Lattice constant a: calculated and measured

Be2Nb3 (P4/mbm)
- calculated, DFT-r2SCAN: 6.507 Å
- lab: 6.49 Å (D5a)
- lab: 6.5 Å

LiPdGa2 (Fm-3m)
- calculated, DFT-PBEsol: 6.084 Å
- calculated, DFT-r2SCAN: 6.108 Å
- calculated, DFT-PBE: 6.187 Å
- lab: 6.055 Å (diffraction)

spinel MgIn2O4 (Fd-3m)
- calculated, DFT-PBE: 9.051 Å
- calculated, DFT-PBEsol: 8.951 Å
- calculated, DFT-r2SCAN: 8.945 Å
- lab: 8.83 Å (H1_1 (spinel type), diffraction)
- lab: 8.81 Å (spinel)
- lab: 8.828 Å (spinel)

hexagonal RhB
- calculated, DFT-r2SCAN: 3.364 Å
- calculated, DFT-PBEsol: 3.363 Å
- lab: 3.309 Å (hexagonal)